First-principles data

formula, space group, system, theory, magnetic moment [Bohr magnetons per atom], lab value
Fe2AsI, No. 187, -, DFT (PBEsol), 1.0, -
Ni9Pt2Pd, No. 123, -, DFT (PBEsol), 0.6, -
Cu2CdSnO4, P-3m1, -, r2SCAN meta-GGA, 0.0, -
B20 MnSi, -, "(001) biaxial strain, ε = -0.5%", DFT (PBE), 0.5, "unstrained MnSi (cubic B20, P213): saturation moment per atom 0.2 μB (single crystal, SQUID magnetometry)"
D022 Mn3Ga, I4/mmm, -, DFT (PBE), 0.4, "saturation moment per atom 0.25 μB (tetragonal D0_22, approximate value)"
Fe2CoPd, Pmmm, -, DFT (PBEsol), 1.9, -
L12 Ni3Fe, No. 221, "(001) biaxial strain, ε = +2%", DFT (PBE), 1.2, "unstrained Fe0.25Ni0.75 (Pm-3m): saturation moment per atom 1.22 μB (single crystal, 300 K, atomically ordered, volume magnetization)"
Mn2LaBaSb4, No. 107, "(110) biaxial strain, ε = +1.2%", DFT (PBE), 0.0, -
LuFe6Ge3Si3, P-6m2, -, DFT (PBEsol), 0.5, -
TiZrBr3Cl3, No. 157, "(0001) biaxial strain, ε = +1%", vdW-DF-C09, 0.0, -
MoW2VS8, No. 156, -, rSCAN, 0.1, -
Ni6CoMn, No. 166, -, DFT (PBEsol), 1.0, -